Computed values

compound  symmetry  case  functional  remark  result  experimental value
TiCu2Al4  R3m  -  PET-OMAD-S (machine-learned potential)  -  wavenumber of the lowest-lying optical phonon at the Brillouin zone centre (negative if imaginary) 59.03 cm-1  -
rhombohedral Ag$_{2}$CoCu (11$\bar{2}$0)  R3m, No. 160  t$_{film}$ = 4.1 Å  DFT (PBEsol)  -  electronic density of states near the Fermi level (within about 0.2 eV) 0.630 states/eV per atom; DOS spin polarization near E$_{F}$ -48.85 %; maximum spin magnetic moment on a single atom 1.883 Bohr magnetons  -
Sr3Ir4Sn4  I-42m  -  vdW-DF-C09  -  electronic density of states near the Fermi level (within about 0.4 eV) 0.482 states/eV per atom  -
half-Heusler AlLiSi  -  germanium on the silicon site, 1 out of 16  N12  -  ΔE$_{sub}$ -0.04 eV  -
MgZnSe2  P-6m2  -  r2SCAN meta-GGA  -  cell parameter a 4.346 Å; lattice constant c 5.751 Å; ρ 4.372 g cm⁻³; average nearest-neighbor distance ⟨d$_{NN}$⟩ 2.509 Å; average distance from Se to its 5 nearest neighbors 2.655 Å  -
tetragonal Au$_{2}$Ga$_{2}$Y (100)  I4/mmm, No. 139  t$_{film}$ = 6.0 Å  DFT (PBEsol)  -  work function Φ 4.06 eV  -
monoclinic FMoO$_{4}$Sc  C2/m, No. 12  neutral vacancy on the scandium sublattice, 28 atoms per supercell, pure elements as reference  HSE06 hybrid DFT  -  formation enthalpy 17.45 eV  -
tetragonal NbPd$_{2}$  I4/mmm, No. 139  -  DFT-LDA  -  electronic density of states near the Fermi level (within about 0.2 eV) 0.729 states/eV per atom; average band velocity magnitude at E$_{F}$ 3.196 10⁵ m/s  -
tetragonal AuNiZn$_{6}$  P4/mmm, No. 123  neutral vacancy on the zinc sublattice (next to 4 Ni and 8 Zn), 32 atoms per supercell  r2SCAN meta-GGA  -  average outward breathing displacement of the defect's nearest neighbours -0.086 Å; greatest distance moved by any host atom 0.241 Å  -
tetragonal BeGeTe$_{4}$Tl$_{2}$ (001)  I$\bar{4}$2m, No. 121  t$_{film}$ = 9.8 Å  HSEsol  -  IP 5.16 eV  -
orthorhombic Co$_{2}$SnZr$_{2}$ (100)  Cmmm, No. 65  t$_{film}$ = 3.9 Å  rev-vdW-DF2  doubtful: it includes the strain energy of another functional's geometry  surface energy σ 1.94 J m-2  -
tetragonal IrNi$_{5}$Zn$_{4}$  P4/mmm, No. 123  -  DFT (PBEsol)  without LO-TO splitting  top zone-centre optical mode 266 cm-1  -
orthorhombic BaCoGd$_{2}$O$_{5}$  Immm, No. 71  manganese on the cobalt site, 1 out of 4  HSE06 hybrid DFT  -  net magnetic moment of the simulation cell (spin only) 68 Bohr magnetons; maximum spin magnetic moment on a single atom 6.932 Bohr magnetons  -
ScAu4Zn3  P4/mmm  neutral Zn vacancy (site 2 of 3), 32-atom cell, from the pure elements  PET-OMat-S (machine-learned potential)  -  formation enthalpy 1.01 eV  -
hexagonal Mo$_{3}$N$_{4}$Ru  P$\bar{6}$m2, No. 187  -  DFT-LDA  -  electronic density of states near the Fermi level (within about 0.4 eV) 0.545 states/eV per atom  -
FrNa2AsS4  I-42m  (100) surface, 3.6 Å film  HSE06 hybrid DFT  -  average nearest-neighbor distance ⟨d$_{NN}$⟩ 2.490 Å; vertical distance between the film's topmost and bottommost nuclei 2.486 Å; minimum atomic pair distance r$_{min}$ 2.180 Å  -
PbCl2-type Cl$_{2}$Eu  -  neutral vacancy on the chlorine sublattice (12-fold site), 24 atoms per supercell  HSE06 hybrid DFT  -  computed energy gap between occupied and unoccupied states 1.490 eV; net magnetic moment of the simulation cell (spin only) 57 Bohr magnetons; maximum spin magnetic moment on a single atom 6.990 Bohr magnetons  -
trigonal As$_{2}$Cl$_{9}$Cs$_{3}$  P$\bar{3}$m1, No. 164  neutral vacancy on the cesium sublattice (site 1 of 2), 28 atoms per supercell, pure elements as reference  HSE06 hybrid DFT  doubtful: it includes the strain energy of another functional's geometry  formation enthalpy 4.99 eV  -
monoclinic Cd$_{4}$Mg$_{2}$Se$_{5}$Te  Cm, No. 8  -  DFT (PBEsol)  -  directionally averaged hole effective mass (harmonic mean) 0.267 m_0  -
tetragonal Nb$_{2}$PdSi$_{2}$ (100)  P4/mbm, No. 127  t$_{film}$ = 9.6 Å  vdW-DF2  -  computed bandgap 0.00 eV  -
tetragonal ordered Mg$_{0.4}$Cd$_{0.6}$S (100)  I$\bar{4}$m2, No. 119  t$_{film}$ = 8.2 Å  DFT (PBEsol)  -  computed bandgap 2.15 eV  -
1T-HfTe2  P-3m1  W substituting for Hf, 1 in 9  N12  -  electronic density of states near the Fermi level (within about 0.4 eV) 0.406 states/eV per atom  -
monoclinic KTe$_{5}$Tl  Cm, No. 8  silicon on the thallium site, 1 out of 4  r2SCAN meta-GGA  -  cell parameter a 11.42 Å; length of lattice vector b 9.007 Å; lattice constant c 5.534 Å; average bond length at the dopant site (9 nearest neighbors) 3.629 Å; relative change in volume per atom -0.983 %  -
CaMg2P2O8  P-3  (10-11) surface, 11.5 Å film  HSE06 hybrid DFT  -  computed minimum direct band gap 6.128 eV  -
cubic Ge$_{3}$U (111)  Pm$\bar{3}$m, No. 221  t$_{film}$ = 4.8 Å  HSE06 hybrid DFT  -  electronic density of states near the Fermi level (within about 0.2 eV) 0.830 states/eV per atom  -
BaCaHf2O6  Imm2  Cl substituting for O (site 2 of 3), 1 in 18  r2SCAN meta-GGA  -  average bond length at the dopant site (2 nearest neighbors) 2.503 Å; relative change in volume per atom 3.676 %  -
Sc4GaN5  Immm  -  DFT (PBEsol)  -  directionally averaged hole effective mass (harmonic mean) 0.400 m_0; shear modulus (VRH average) 142.8 GPa; Young's modulus (Voigt–Reuss–Hill average) 349.9 GPa; Hill-averaged Poisson ratio 0.226; longitudinal sound velocity v$_{l}$ (polycrystalline) 9.091 km/s  -
CaIrO3-type GeMgO$_{3}$  -  ruthenium on the germanium site, 1 out of 6  HISS  -  computed maximum bandgap in the neighbourhood of the Fermi energy 3.591 eV; computed energy gap between occupied and unoccupied states 3.591 eV; net magnetic moment of the simulation cell (spin only) 2 Bohr magnetons  undoped GeMgO3 (Pbca): optical gap 5.68 eV (polycrystal, 295 K, diffuse reflectance)
Be2HgZnS4  Cm  (010) surface, 7.3 Å film  HSE06 hybrid DFT  -  average nearest-neighbor distance ⟨d$_{NN}$⟩ 2.139 Å; vertical distance between the film's topmost and bottommost nuclei 6.393 Å; minimum atomic pair distance r$_{min}$ 2.027 Å  -
tetragonal AuBr$_{2}$Rb$_{3}$  I4/mmm, No. 139  barium on the rubidium site (next to 4 Au and 2 Br), 1 out of 15  HSE06 hybrid DFT  -  computed maximum bandgap in the neighbourhood of the Fermi energy 3.157 eV; computed energy gap between occupied and unoccupied states 0.000 eV  -
orthorhombic BaGa$_{2}$Te$_{4}$  Cccm, No. 66  -  HSE06 hybrid DFT  -  computed bandgap 1.35 eV  -
tetragonal CoIr (001)  I4$_{1}$/amd, No. 141  t$_{film}$ = 7.4 Å  r2SCAN meta-GGA  -  magnetic moment per atom 1.23 μB/atom  -